First-principles data

Ga1 In2 P2 Sb1 in I-4m2, (100)-oriented surface, 10.5 Å thick film
functional: LDA
theoretical smallest direct gap: 0.320 eV

Se5 Te1 in C2
functional: rev-vdW-DF2
theoretical smallest direct gap: 0.303 eV

AgPb2ClBr4 in C2/m, (100) surface, 17.8 Å film
functional: PBEsol+D3(BJ)
theoretical smallest direct gap: 1.949 eV

Mo1 O6 Te1 Zn1 in P2_12_12
functional: HSE06+D3
theoretical smallest direct gap: 4.418 eV

calcium fluorotitanate (CaTiF6) in Fm-3m, (001)-oriented surface, 16.5 Å thick film
functional: optB86b-vdW
theoretical smallest direct gap: 4.695 eV

Pb2CdSeTe2 in C2/m, (110) surface, 12.5 Å film
functional: TM
theoretical smallest direct gap: 1.178 eV

Te3 Ti1 Zr1 in P2_1/m, (010)-oriented surface, 7.6 Å thick film
functional: r2SCAN+D3(BJ)-ATM
remark: doubtful: the gap is so narrow that the bands may be crossed or inverted
theoretical smallest direct gap: 0.279 eV

ordered Hf0.5Zr0.5O2 in I4_1/amd
functional: HSE06
theoretical smallest direct gap: 5.191 eV

Ag1 In1 Te3 Zr1 in P2_1/m, (010)-oriented surface, 8.2 Å thick film
functional: LDA
theoretical smallest direct gap: 0.751 eV

lanthanum orthoniobate (LaNbO4) in Cmc2_1, (010)-oriented surface, 14.6 Å thick film
functional: HSEsol
theoretical smallest direct gap: 4.571 eV
experimental value: bulk LaNbO4 (monoclinic fergusonite, C2/c): band gap = 4.35 eV (powder, UV-vis diffuse reflectance)

ordered Cd0.4Zn0.6S0.2Te0.8 in R3m
functional: r2SCAN
theoretical smallest direct gap: 0.607 eV

Pb3Sn3S2Se4 in P-3m1, (10-10) surface, 3.6 Å film
functional: HISS
theoretical smallest direct gap: 1.597 eV